Simulation summary

skutterudite CoAs3 in Im-3 by rVV10 => bulk modulus 104 GPa [measured: bulk modulus = 101 GPa (skutterudite)]
cubic TiBaO3 in Pm-3m by BEEF-vdW => bulk modulus 158 GPa [measured: bulk modulus = 200 GPa (cubic perovskite)]
BiMn2O5 in Pbam by rVV10, Reuss's bound, as under hydrostatic pressure => bulk modulus 141 GPa [measured: bulk modulus = 138 GPa (synchrotron powder XRD in diamond anvil cell)]
YBCO-124 (Ba2YCu4O8) by rVV10 => bulk modulus 110 GPa [measured: bulk modulus = 118 GPa (powder, neutron diffraction)]
rock-salt NaCl in Fm-3m by rVV10 => bulk modulus 29 GPa [measured: bulk modulus = 24.9 GPa (295 K, Voigt-Reuss-Hill average of measured elastic constants)]
Cr3Si-type Mo3Si by revPBE => bulk modulus 243 GPa
brucite Mg(OH)2 in P-3m1 by LAK, Reuss's bound, as under hydrostatic pressure => bulk modulus 50 GPa [measured: bulk modulus = 36.7 GPa (brucite (CdI2-type, trigonal), single crystal, 300 K, Brillouin spectroscopy)]
LiIn in Fd-3m by vdW-DF-cx => bulk modulus 37 GPa [measured: bulk modulus = 39 GPa (NaTl type)]
paraelectric SbSI in Pnma by OFR2 => bulk modulus 17 GPa
triclinic CuWO4 in P-1 by PBE0 => bulk modulus 102 GPa [measured: bulk modulus = 139 GPa (triclinic cuproscheelite, high-pressure powder x-ray diffraction)]
Ta in Im-3m by vdW-DF2 => bulk modulus 182 GPa [measured: bulk modulus = 197 GPa (polycrystal, 293 K)]
211 MAX phase AlTa2C by vdW-DF2 => bulk modulus 176 GPa [measured: bulk modulus = 251 GPa (by compression in a diamond-anvil cell)]